Simulation summary

PET-MAD-S 1.6 (machine-learned potential) run on SrMgLaIn in P4mm finished: K_0 = 32 GPa
r²SCAN run on TaMoIr2 in Cmmm finished: λ_e-ph = 0.622, 300 K electron mean free path = 6.838 nm
SCAN+rVV10 run on IrNiCu4 in P4/mmm finished: V/N = 11.5 Å^3/atom
r²SCAN run on CuZn2Ga in P63/mmc finished: V/N = 14.4 Å^3/atom
GGA-PBEsol run on CuInSiTe4 in I-4 (remark: doubtful) finished: mean electronic dielectric constant ε_∞ = 11.91, long-wavelength refractive index n_∞ averaged over polarisation directions = 3.452
HSE run on PdPbF6 in R-3, -1% biaxial strain in the (0001) plane (remark: doubtful: it relaxed to a cell whose proportions differ from the given one's by over 8%) finished: computed E_g^dir = 3.698 eV, E_strain = 0.074 meV per atom, half-trace of the in-plane stress tensor (compression negative) = -0.064 GPa
MS0 run on ZrGe3Si2N8 in R-3m finished: average electron effective mass = 0.35 m_0
r²SCAN run on Cu2In3 in P-3m1 finished: V/N = 19.3 Å^3/atom
optPBE-vdW run on KLiTe in P-6m2 finished: minimum optical phonon frequency ω_min at the Γ point (imaginary modes negative) = 91.91 1/cm
HSE run on MgZn4SSe4 in I-4m2, same cell size and shape as CdZn4SSe4 finished: minimum optical phonon frequency ω_min at the Γ point (imaginary modes negative) = 50.54 1/cm
GGA-PBEsol run on MgSnSi2Sb4 in I-4 finished: E_form = 0.15 eV per atom
GGA-PBEsol run on SrCaAg2Zn2Si4 in C222 finished: V/N = 18.5 Å^3/atom
HSE03 run on Hf2ZrTi6CN2 in Cm finished: computed energy gap = 0.00 eV
r²SCAN+D3(BJ) run on PbBrI in R-3m, biaxial ε_∥ = -2%, (0001) plane finished: minimum optical phonon frequency ω_min at the Γ point (imaginary modes negative) = 15.34 1/cm
GGA-PBEsol run on MoPt2 in I4/mmm finished: V/N = 15.2 Å^3/atom; vs observed: MoPt2 (Immm): volume 14.77 Å³/atom (diffraction)
HSE run on RuAl7 in Cmmm finished: V/N = 15.1 Å^3/atom
MS0 run on Pb7SSe5Te in R3m finished: computed energy gap = 0.45 eV
vdW-DF-cx+U run on CuSO4 in I-4, same cell size and shape as AgSO4 finished: net spin moment = 0.16 μB/atom
r²SCAN run on Hf2CSe in R-3m (remark: doubtful) finished: unscreened plasma frequency along c = 0.945 eV, mean ρ_0 × λ over crystal directions = 35.69 10⁻¹⁶ Ω m², c-axis resistivity scaling figure of merit (ρ_0λ) = 150.5 10⁻¹⁶ Ω m²
GGA-PBEsol run on CaMgRh2N2 in Fmmm finished: V/N = 14.2 Å^3/atom
r²SCAN run on Sc3AlGeO8 in Cm finished: theoretical density = 4.103 g cm⁻³, mean nearest-neighbor separation = 1.929 Å, lattice parameter a = 11.77 Å, unit-cell parameter b = 3.019 Å, cell parameter along the c axis = 9.888 Å, conventional unit cell angle β = 123.3 °
r²SCAN run on Sr5CaAg4Zn2 in C2/m, 8 GPa finished: d_max from Zn to its first coordination shell = 3.158 Å, relative volume change = -16.13 %
HSE run on M-YTaO4 in C2/c, +2% strain applied along the [100] axis finished: computed energy gap = 5.81 eV; vs observed: unstrained YTaO4 (C2/c): optical gap 5.0 eV (single crystal, absorption edge from Tauc plots of polarized transmittance)
MACE-MPA-0 (machine-learned potential) run on Y2SiTe in I41/amd finished: minimum optical phonon frequency ω_min at the Γ point (imaginary modes negative) = 65.55 1/cm
r²SCAN run on Ba2La2O2S3 in C2/m finished: V/N = 26.1 Å^3/atom
GGA-PBEsol run on Ti4Cd3 in P6/mmm finished: computed energy gap = 0.00 eV
vdW-DF3-opt2 run on BSi2As in I-42d, 1.5 GPa (remark: without LO-TO splitting) finished: top zone-centre optical mode = 743 1/cm
PET-OMat-S (machine-learned potential) run on CaCoCu2 in R3m (remark: without LO-TO splitting) finished: top zone-centre optical mode = 265 1/cm
r²SCAN run on NbAsP in P4/nmm finished: 300 K lattice-scattering resistivity in the basal plane = 39.33 μΩ cm, phonon-limited resistivity along the c axis at 300 K = 76.85 μΩ cm, λ_e-ph = 0.845, 300 K electron mean free path = 3.091 nm
r²SCAN run on Y2ZrC3 in I4/mmm finished: theoretical density = 5.565 g cm⁻³, mean nearest-neighbor separation = 2.390 Å, lattice parameter a = 3.498 Å, cell parameter along the c axis = 14.88 Å, mean C-site bond distance (CN = 6) = 2.477 Å
r²SCAN run on ω-Mo finished: V/N = 15.9 Å^3/atom; vs observed: Mo (Im-3m): volume 15.58 Å³/atom (diffraction)
PET-OMAD-S (machine-learned potential) run on Al3P2As in Imm2, biaxial ε_∥ = +0.8%, (001) plane finished: average κ_L at 300 K = 38.42 W/m·K, isotropic average of the lattice thermal conductivity tensor at 300 K in the absence of isotopic disorder = 38.42 W/m·K